SnCs2Br2Cl4 (space group I4/mmm), I substitutional on Br, 1 in every 8 substituted; GW (G0W0@PBEsol) (remark: doubtful); calculated widest band gap in the vicinity of the Fermi level: 3.985 eV
AcAlS3 (actinium aluminum sulfide) (space group C2/m), Te substitutional on S (next to 2 Al), 1 in every 18 substituted; DFT (r2SCAN); calculated widest band gap in the vicinity of the Fermi level: 2.159 eV; calculated ε(lowest unoccupied) − ε(highest occupied): 2.159 eV
Mg2MnCl6 (magnesium manganese chloride), neutral Mg-on-Cl antisite defect (next to 2 Mg and 1 Mn) in a sheet, supercell of 27 atoms; HISS; calculated widest band gap in the vicinity of the Fermi level: 1.931 eV; calculated ε(lowest unoccupied) − ε(highest occupied): 1.541 eV; net spin magnetic moment per cell: 16 μ_B; largest local magnetic moment (spin contribution): 4.741 μ_B
vanadyl difluoride (space group Pnn2); DFT (LDA); calculated widest band gap in the vicinity of the Fermi level: 2.603 eV; calculated ε(lowest unoccupied) − ε(highest occupied): 0.248 eV
BaV3O8 (barium vanadium oxide) (space group P2_1/m), Cl substitutional on O (site 6 of 6), 6.25% Cl doping; ωB97X; calculated widest band gap in the vicinity of the Fermi level: 7.659 eV; calculated ε(lowest unoccupied) − ε(highest occupied): 7.659 eV; net spin magnetic moment per cell: 3 μ_B; largest local magnetic moment (spin contribution): 0.997 μ_B
ordered Cd0.5Zn0.5S0.25Se0.75 (space group Amm2); hybrid DFT (HSE06); calculated widest band gap in the vicinity of the Fermi level: 1.854 eV; calculated ε(lowest unoccupied) − ε(highest occupied): 1.854 eV
ordered Cd0.75Zn0.25Se0.75Te0.25 (space group Pm); B1WC; calculated widest band gap in the vicinity of the Fermi level: 1.435 eV; calculated ε(lowest unoccupied) − ε(highest occupied): 1.435 eV
BiNiAsO5 (space group P-1), Ag substitutional on Ni, 1 in every 4 substituted; DFT (PBEsol) (remark: doubtful: the cell isn't fully relaxed); calculated widest band gap in the vicinity of the Fermi level: 0.680 eV; calculated ε(lowest unoccupied) − ε(highest occupied): 0.133 eV
ilmenite-type ZnSnO3 (space group R-3); M08-SO; calculated widest band gap in the vicinity of the Fermi level: 6.397 eV; calculated ε(lowest unoccupied) − ε(highest occupied): 6.397 eV; vs experimental value: band gap = 3.7 eV (powder, optical absorption)
ordered Hg0.875Zn0.125Te (space group Amm2); r2SCAN0; calculated widest band gap in the vicinity of the Fermi level: 0.873 eV; calculated ε(lowest unoccupied) − ε(highest occupied): 0.873 eV
Sc6Y6ON11 (space group P1), dopants on mutually distant sites; DFT (r2SCAN); calculated widest band gap in the vicinity of the Fermi level: 0.584 eV; calculated ε(lowest unoccupied) − ε(highest occupied): 0.000 eV
strontium orthostannate (space group P4_2/ncm), Pb substitutional on Sr, 1 in every 8 substituted; DFT (LDA); calculated widest band gap in the vicinity of the Fermi level: 2.387 eV; calculated ε(lowest unoccupied) − ε(highest occupied): 2.387 eV; vs experimental value: undoped Sr2SnO4 (Cmce): optical gap = 4.6 eV (roughly, at an unstated temperature, by optical absorption)
2H-CuScO2 (space group P6_3/mmc), Ir substitutional on Sc, 1 in every 8 substituted; vdW-DF-cx; calculated widest band gap in the vicinity of the Fermi level: 1.765 eV; calculated ε(lowest unoccupied) − ε(highest occupied): 1.765 eV; vs experimental value: undoped CuScO2 (phase not stated): band gap = 3.5 eV
InAl6Sb7 (indium aluminum antimonide) (space group R3m), Si substitutional on Sb (site 2 of 7), 14.3% Si doping; r2SCAN+rVV10+SOC; calculated widest band gap in the vicinity of the Fermi level: 0.833 eV; calculated ε(lowest unoccupied) − ε(highest occupied): 0.000 eV
CaWO4 (space group I41/a), Sc substituting for W, 1 in 8; DFT (PBEsol); calculated widest band gap in the vicinity of the Fermi level: 3.362 eV; calculated ε(lowest unoccupied) − ε(highest occupied): 0.299 eV
CdHg2Zn3Te6 (cadmium mercury zinc telluride) (space group Cm); hybrid DFT (HSE06); calculated widest band gap in the vicinity of the Fermi level: 1.145 eV; calculated ε(lowest unoccupied) − ε(highest occupied): 1.145 eV